First-principles data

Compound, Symmetry, Case, Method, Remark, Result, expt.
ZrNbGaC, P6̄m2, P-6m2 order with 0% unlike pairs, r²SCAN+rVV10, -, formation energy -0.74 eV per atom, -
Cd₄Sn₄PNAs₆, P1, on the lattice of Zn4Sn4PNAs6, PBEsol, doubtful: the result may have an error that comes from the set-up or the analysis, mean distance from the Cd site to its first shell of neighbours 2.478 Å, -
ZrNb4Co, P4/mmm, -, SevenNet-l3i5 (machine-learned potential), -, elastic constant C44 17.56 GPa; Poisson's ratio (Hill average) 0.420; longitudinal speed of sound in a polycrystal 4.606 km/s; transverse speed of sound in a polycrystal 1.708 km/s; elastic Debye temperature 221.6 K, -
NaMoW₂Se₃, P2₁/m, -, PBEsol, -, formation energy -0.52 eV per atom, -
L12 Fe₃Ge, -, spins parallel, HSE06, -, density of states within about 0.2 eV of the Fermi level 0.232 states/eV per atom; spin polarisation near the Fermi level -1.77 %; largest spin moment on one atom 2.817 μB, "Fe3Ge (Pm-3m): ordered moment 2.2 μB (for Fe, magnetization and Mossbauer spectroscopy)"
bcc tantalum metal, -, -, PBEsol+SOC, -, density of states within about 0.2 eV of the Fermi level 1.374 states/eV per atom; mean Fermi velocity 5.899 10⁵ m/s, -
Ti₆C₃S₂, C2/m, -, HSE06, -, volume 12.9 Å³ per atom, -
BaPbTi2O6, Amm2, at 5 GPa, PET-MAD-S 1.6 (machine-learned potential), -, volume 12.3 Å³ per atom, -